Computed values

LDA predicts that MoNbTe₄ (P-6m2) has an E_form of -0.37 eV per atom.
PET-MAD-S 1.6 (machine-learned potential) predicts that PbZnSe2 (P3m1) has an E_form of -0.61 eV per atom.
HSE gives Sc₃InGa₂N₆ (C2) (on the lattice of Sc3InAl2N6) a calculated energy band gap of 2.86 eV.
GGA-PBEsol gives SbFe₃O₆ (R3) a net magnetization of 0.39 μB/atom.
HSE gives cubic PbHfO3 (Pm-3m) a calculated energy band gap of 3.52 eV. Measurements on PbHfO3 (perovskite, Pbam) find a band gap of 3.4 eV (optical measurement).
WC gives CdTe a polycrystalline Poisson's ratio ν (Hill average) of 0.347, a polycrystalline longitudinal elastic wave velocity vl of 3.229 km s⁻¹, a shear sound speed (polycrystalline) of 1.564 km s⁻¹ and a θD from the mean sound velocity of 161.6 K. Measurements on CdTe (F-43m) find a Poisson's ratio of 0.4, a longitudinal speed of sound of 3.35 km/s (zincblende), a transverse speed of sound of 1.7 km/s (zincblende, 300 K) and a Debye temperature of 158 K (from elastic constants, from measured elastic constants).
PET-MAD-S 1.6 (machine-learned potential) predicts that wurtzite AlN (P63mc) (+1% uniaxial strain along [11-20]) has a strain energy per atom of 1.104 meV atom⁻¹ and a uniaxial tensile stress (negative in compression) of 3.297 GPa.
r2SCAN+rVV10 predicts that ZrTaAlC (P6₃mc) has a calculated energy band gap of 0.00 eV.
PET-OMat-S (machine-learned potential) predicts that Ti₂NiSi₆ (I4/mmm) has a B0 of 128 GPa.
HSE predicts that Ba2ZrTiO6 (P4/mmm) (+2.4% biaxial strain in the (001) plane) has a calculated direct gap Eg,dir of 3.764 eV.
GGA-PBE gives Ag₂NiSn (F-43m) (-1.5% uniaxial strain along [001]) a cell volume per atom of 17.1 Å³/atom.
GGA-PBEsol predicts that ScCu₂ (I4/mmm) (at 5 GPa) has a near-Fermi-level density of states (DOS, window half-width ≈ 0.2 eV) of 0.378 states/eV per atom, an avg. Fermi velocity vF of 5.069 10⁵ m/s and a melting point of 1254 K. In the lab, ScCu2 (I4/mmm) at ambient pressure shows a melting point of 1263 K.
GW (G0W0 from PBE) predicts that tetragonal ZrO₂ (at 3 GPa) has a calculated energy band gap of 5.55 eV. Experiment gives ZrO2 (tetragonal, P42/nmc) at ambient pressure a band gap of 5.8 eV.
GGA-PBEsol gives Na2HCl (R-3m) a harmonic mean of the directional hole effective masses of 2.041 m₀, a G_VRH of 13.99 GPa, a Young's modulus (Voigt–Reuss–Hill average) of 35.01 GPa, an elastic tensor component C11 of 40.34 GPa and an elastic tensor component C12 of 16.63 GPa.
rev-vdW-DF2 gives ordered PtSe₀.₅Te₁.₅ (Pm) a cell volume per atom of 24.7 Å³/atom.
rigid-ion Morse (force field) gives CuAlTi2O6 (R3) (-3% uniaxial strain along [1-100]) a strain energy per atom of 7.654 meV atom⁻¹ and a uniaxial tensile stress (negative in compression) of -8.904 GPa.
SevenNet-0+D3(BJ) (machine-learned potential) predicts that CsNaF2 (R-3m) has a lowest optical-branch frequency at the BZ center (negative for an imaginary mode) of 78.60 cm^-1.
GFN1-xTB (tight binding) predicts that IrNi₃Si₈ (P4/mmm) (remark: without LO-TO splitting) has a maximum zone-center phonon frequency (no LO-TO splitting) of 294 cm^-1.
PET-MAD-S 1.6 (machine-learned potential) predicts that weberite-type Y₃TaO₇ (C222₁) (+3.38% shear strain between [010] and [001]) has a strain energy per atom of 4.711 meV atom⁻¹ and a shear stress τ of 3.373 GPa.
optB88-vdW predicts that ZrCl₄ (P2/c) (-2% uniaxial strain along [100]) (remark: doubtful) has a harmonic mean of the directional hole effective masses of 1.545 m₀.
r²SCAN gives Ba₃Ti₂O₇ (Fmm2) (remark: doubtful) a harmonic mean of the directional hole effective masses of 1.478 m₀.
GGA-PBE gives tetragonal BaTiO3 (P4mm) (at 8 GPa) (remark: without LO-TO splitting) a maximum zone-center phonon frequency (no LO-TO splitting) of 513 cm^-1. Measurements on BaTiO3 (P4mm) at ambient pressure find a highest zone-centre phonon of 515 cm⁻¹ (single crystal, Raman).
revPBE predicts that ordered Sn₀.₅Si₀.₅O₂ (Fmmm) (remark: doubtful) has a harmonic mean of the directional hole effective masses of 1.449 m₀.
r²SCAN gives Sc2CrO5 (Cmc21) a net magnetization of 0.25 μB/atom.